Simulation summary

## nickel cobalt cyclotetraphosphate (C2/c)
r2SCAN+U results
average volume per atom: 11.7 Å³ per atom
expt.: volume = 11.67 Å³/atom (diffraction)

## dicesium pentasulfide (P212121)
r2SCAN+rVV10 results
stiffness matrix element C11: 24.6 GPa
stiffness matrix element C12: 8.3 GPa
stiffness matrix element C13: 9.4 GPa
stiffness matrix element C22: 32.4 GPa
stiffness matrix element C23: 7.5 GPa
stiffness matrix element C33: 22.0 GPa

## Cl6GePbRb2 (P1)
hybrid DFT (HSE06) results
theoretical band-gap energy: 2.37 eV

## BF3H3N (Pbca)
r2SCAN+rVV10 results
average Bader charge of B: 2.47 e
average Bader charge of N: -1.36 e
average Bader charge of H: 0.49 e
average Bader charge of F: -0.86 e

## Al6Sr5 (P-6m2)
DFT (r2SCAN) results
remark: metallic, and in good metals electrons carry most of the heat
Pugh's ductility index (B/G): 1.66
v_l: 4.59 km s⁻¹
transverse acoustic velocity: 2.66 km s⁻¹
mean sound speed: 2.95 km s⁻¹
characteristic Debye temperature Θ: 286 K
κ_L,min: 0.58 W/mK

## CsK2LiBr4 (Cmcm)
r2SCAN+rVV10 results
ΔH_f: -1.92 eV/atom

## Ge3HfPt3Sc2 (Amm2)
DFT (r2SCAN) results
distance between the nearest platinum and germanium atoms: 2.51 Å
distance between the nearest hafnium and germanium atoms: 2.80 Å
distance between the nearest scandium and germanium atoms: 2.81 Å

## GeSc2 (Pnma)
DFT (r2SCAN) results
⟨ε_2^inter⟩ (800–2500 nm): 29

## CsCl-type MgRh (Pm-3m)
DFT (r2SCAN) results
C_abs/V of a small sphere in water (400–700 nm): 27 μm²/μm³
C_abs/V of a small sphere in water (700–1350 nm): 5.1 μm²/μm³

## B2CCo2Y2 (C2/m)
DFT (r2SCAN) results
C_abs/V of a small sphere in water (400–700 nm): 15 μm²/μm³
C_abs/V of a small sphere in water (700–1350 nm): 5.9 μm²/μm³

## Ac2ScGaO6 (Fm-3m)
DFT (r2SCAN) results
electron DOS effective mass: 0.76 m_e
N_C (300 K): 1.6e+19 per cm³
spacing of the two lowest CBs: 0.00 eV
m_h*: 1.2 m_e
DOS effective mass m*_DOS (holes): 9.0 m_e
N_V (300 K): 6.8e+20 per cm³

## C18H30N12NiO8S6 (P-1)
r2SCAN+rVV10 results
theoretical E_g (direct): 1.99 eV